Compound  Symmetry  Functional  Remark  V/N [Å3/atom]  experimental value
PdCu₂Al  F-43m  DFT (r2SCAN)  -  13.0  -
LiLaAg₂P₂  P-3m1  DFT-PBEsol  -  18.1  -
Bi₂S₂Se  R-3m  r2SCAN+D4  -  27.3  -
Li3TbBi2  P-3m1  DFT (r2SCAN)  -  22.9  volume 22.48 Å³/atom (200 K, diffraction)
Mo₃Al₄  I4/mmm  DFT-PBEsol  -  15.1  -
MgCu₂SiS₃Se  Cm  SevenNet-0 (machine-learned potential)  -  19.8  -
cotunnite (plumbous chloride)  Pnma  DFT (r2SCAN)  -  27.1  volume 25.91 Å³/atom (diffraction)
Ti4CuAg5  Amm2  HISS  doubtful  17.3  -
AgAu₃Ga₄O₈  R-3m  PBE0+SOC  -  12.0  -
MgNi2P2  I4/mmm  MACE-MPA-0 (machine-learned potential)  -  13.4  -
In3BiSe  P21/m  PET-MAD-S 1.6 (machine-learned potential)  -  31.2  -
KAlTi₂O₆  C2/c  hybrid DFT (HSE06)  -  14.8  -
Y₅Ag  P4/mmm  DFT (r2SCAN)  -  30.3  -
Cs2CuAgCrTe4  Cm  hybrid DFT (HSE06)  -  31.8  -
ZrTe₅ (zirconium pentatelluride)  Cmcm  r2SCAN+rVV10  -  34.1  -
MgCd₂S₂Se  Cm  DFT-PBEsol  -  25.2  -